Simulation summary

With PET-OMat-S (machine-learned potential), we obtain for TaW2 [Cmmm] a volume of 16.8 Å³ per atom.
With r2SCAN meta-GGA, we obtain for Lu2Se3 [P-3m1] a volume of 28.0 Å³ per atom.
Calculations on NaLiZnSnSe4 [Pc] with GGA-PBEsol yield a volume of 26.6 Å³ per atom.
In the lab, PtCr3 (Pm-3n) at ambient pressure shows a volume of 13.03 Å³/atom (diffraction). With HSE06 hybrid DFT, we obtain for A15 PtCr3 (P = 4.5 GPa) a volume of 12.0 Å³ per atom.
Calculations on Ca4AsSbO [I4mm] (+1.6% biaxial strain in the (100) plane) with DFT-LDA yield a volume of 23.3 Å³ per atom.
With GGA-PBEsol, we obtain for BiIn2O2 [Fmmm] a volume of 18.7 Å³ per atom.
With HSE06 hybrid DFT, we obtain for Zn2PdBa [R-3m] (biaxially strained by +2.4% in the (0001) plane) a volume of 25.7 Å³ per atom.
Calculations on RuScNaH6 [F-43m] with GGA-PBEsol yield a volume of 8.3 Å³ per atom.
Calculations on Heusler InPd2Sc with LAK yield a volume of 18.6 Å³ per atom.
With PET-OMAD-S (machine-learned potential), we obtain for Al2CoRu [Fm-3m] a volume of 12.2 Å³ per atom.
Calculations on SnInAu [F-43m] with SCAN+rVV10 yield a volume of 23.4 Å³ per atom.
With BEEF-vdW, we obtain for BeSnSeTe [P6_3mc] a volume of 29.1 Å³ per atom.